L10 NiPt in P4/mmm, (110) surface, 7.7 Å film by PBE → mean distance to the nearest neighbour 2.593 Å, distance between the film's outermost nuclei 5.703 Å, shortest distance between two atoms 2.579 Å
4H-stannic sulfide, freestanding sheet, 2L by PET-OMat-S+D3(BJ) (machine-learned potential) → cleavage energy 0.33 J/m²
rhombohedral germanium(II) selenide in #160 by PBE → lattice constant a 3.977 Å, lattice constant c 10.34 Å, density 5.332 g/cm³, mean distance to the nearest neighbour 2.672 Å, mean distance from Se to its 3 nearest neighbours 2.672 Å [measured: c = 10.01 Å (powder XRD); GeSe (orthorhombic, Pnma): density = 5.6 g/cm³ (298 K)]
Ag5Pb2O6 in P-31m, In substituting for Pb, 1 in 4 by PBEsol → density of states within about 0.4 eV of the Fermi level 0.078 states/eV per atom
Au3CuSn4 in #12 by PET-OMAD-S (machine-learned potential) → lowest optical phonon at the zone centre (negative if imaginary) 39.23 cm⁻¹
CoPtAl2 in Pmc21, (010) surface, 5.2 Å film by PBE (remark: doubtful: it includes the strain energy of another functional's geometry) → surface energy 1.63 J/m²
Sr6Mg11AlSb12 in #157 by PBEsol → calculated widest gap near the Fermi level 0.698 eV, calculated gap between filled and empty levels 0.000 eV
PdTeSe in #156, (11-20) surface plane, t_film = 5.9 Å by rev-vdW-DF2 → surface energy 0.77 J/m²
NiO in Fm-3m, (110) surface, 5.8 Å film by PBEsol (remark: not the ground state) → work function 4.79 eV [measured: NiO (NaCl type, Fm-3m): work function = 5.55 eV]
wurtzite indium mononitride in #186, (10-10) surface plane, t_film = 15.3 Å by PBEsol+D3(BJ) → electron affinity 5.01 eV [measured: InN (P63mc): electron affinity = 5.8 eV (approximate)]
GeSi3 in P3m1, (11-20) surface, 3.9 Å film, hydrogen-capped by PBEsol → electron affinity 2.72 eV
MgPb in R-3m, (11-20) surface, 5.3 Å film by PBE → work function 3.71 eV